1. orthorhombic ScAu intermetallic (No. 62): r²SCAN volume per atom 20.1 A^3/atom [measured: ScAu (Pm-3m): volume 19.14 Å³/atom (diffraction)]